Calculations on lead(II) oxide (space group P4/nmm) with HSE06+D3 yield a V/N of 21 Å^3/atom. In experiments on it, the volume is 19.84 Å³/atom (diffraction).

Calculations on LaSeO<sub>3</sub>F (space group P-1) with DFT (PBEsol) yield a V/N of 19 Å^3/atom.

Calculations on a Pb-on-Cu substitution in copper germanium sulfide (space group Imm2) (on 1 of 10 sublattice sites) with hybrid DFT (HSE06) yield a ΔE<sub>sub</sub> of 1.6 eV.

Calculations on the (010) surface plane of AlCuSTe (space group Cc) (15.9 Å thick film) with N12 yield a computed energy band gap of 1.3 eV.

Calculations on PdPt2Sb2 (space group R-3m) with r2SCAN+SOC (remark: doubtful: it includes the strain energy of another functional's geometry) yield an enthalpy of formation of -0.4 eV atom⁻¹.

Calculations on GdIn (space group R-3m) with hybrid DFT (HSE06) yield a magnetic moment of 3.6 μB per atom.

Calculations on the (100) surface of Ti2TaW2Mo4 (space group C2/m) (12.7 Å film) with DFT (PBEsol) yield a γ<sub>surf</sub> of 3.3 J m-2.

Calculations on neutral Li at an interstitial site in MnTi<sub>2</sub>Ba<sub>3</sub>O<sub>9</sub> (space group P-3m1) (45-site supercell) with hybrid DFT (HSE06) yield a computed energy gap between occupied and unoccupied states of 2.551 eV, a total spin magnetic moment of the cell of 10 μB and a maximum local spin moment of 3.435 μB.

With DFT (PBEsol), we obtain for a Co-on-Ni substitution (site 1 of 2) in AlCuNi<sub>2</sub> (space group I-4m2) (on 1 of 16 sublattice sites) an average DOS within approximately ±0.4 eV of the Fermi level of 0.767 states/eV per atom and an electron spin polarization in an energy window around E<sub>F</sub> of -4.14 %.

With DFT (r2SCAN), we obtain for NiCu5 (space group C2/m) a V/N of 11 Å^3/atom.

Calculations on S substituting for Se in chalcopyrite CuBSe2 (space group I-42d) (1 in 16) with hybrid DFT (HSE06) yield a computed maximum bandgap in the neighbourhood of the Fermi energy of 2.383 eV and a computed energy gap between occupied and unoccupied states of 2.383 eV.

Calculations on a slab cut parallel to the (110) plane of InPd<sub>8</sub> (around 12 Å thick, {100} surface in the parent cubic setting) with optB88-vdW yield an average DOS within approximately ±0.2 eV of the Fermi level of 1.242 states/eV per atom.

Calculations on a neutral Ca vacancy in CaScS2 (space group R-3m) (28-atom cell, from the pure elements) with hybrid DFT (HSE06) (remark: doubtful: it includes the strain energy of another functional's geometry) yield a formation energy of 1.2 eV.

Calculations on the (110) surface of V8AlGe2 (space group C2/m) (7.9 Å film) with HISS yield a computed energy band gap of 0.0 eV.

With DFT (PBEsol), we obtain for the (010) surface plane of ordered Cd<sub>0.6</sub>Zn<sub>0.4</sub>Se<sub>0.4</sub>Te<sub>0.6</sub> (space group Imm2) (8.7 Å thick film) a γ<sub>surf</sub> of 0.3 J m-2.

Calculations on the (11-20) surface plane of AlLiRb<sub>2</sub>F<sub>6</sub> (space group P-3m1) (11.7 Å thick film) with sX-LDA yield a computed energy band gap of 8.0 eV.

Calculations on a neutral N interstitial in hP16-WB3 (space group P63/mmc) (48-atom cell, B-rich) with DFT (PBEsol) yield a formation energy of 3.9 eV.

Calculations on neutral H at an interstitial site in double perovskite UMgBa<sub>2</sub>O<sub>6</sub> (40-site supercell) with TASK yield a total spin magnetic moment of the cell of 1 μB and a maximum local spin moment of 0.601 μB.

With DFT (PBEsol), we obtain for the (100) surface plane of Eu<sub>2</sub>CN<sub>2</sub>Cl<sub>2</sub> (space group C2/m) (9.4 Å thick film) an electron affinity of 1.5 eV.

With hybrid DFT (HSE06), we obtain for a neutral Zn-on-Pt antisite in Zn<sub>4</sub>Cu<sub>3</sub>Pt (space group Pmma) (vs. pure elements, 32 atoms/cell) (remark: doubtful: it includes the strain energy of another functional's geometry) a formation energy of 1.4 eV.

With r2SCAN+SOC, we obtain for a Hf-on-Ta substitution in A15 AuTa<sub>3</sub> (on 1 of 24 sublattice sites) a ΔE<sub>sub</sub> of -0.3 eV.

With r2SCAN+D3(BJ), we obtain for HfZrS4 (space group Cm) an enthalpy of formation of -1.9 eV atom⁻¹.

Calculations on the (100) surface plane of Al<sub>2</sub>GaAsSb<sub>2</sub> (space group I-4m2) (8.5 Å thick film) with hybrid DFT (HSE06) yield a γ<sub>surf</sub> of 0.6 J m-2.

Calculations on the (100) surface plane of Pd<sub>7</sub>Ti<sub>3</sub> (space group C2/m) (6.9 Å thick film) with DFT (r2SCAN) yield a γ<sub>surf</sub> of 2.0 J m-2.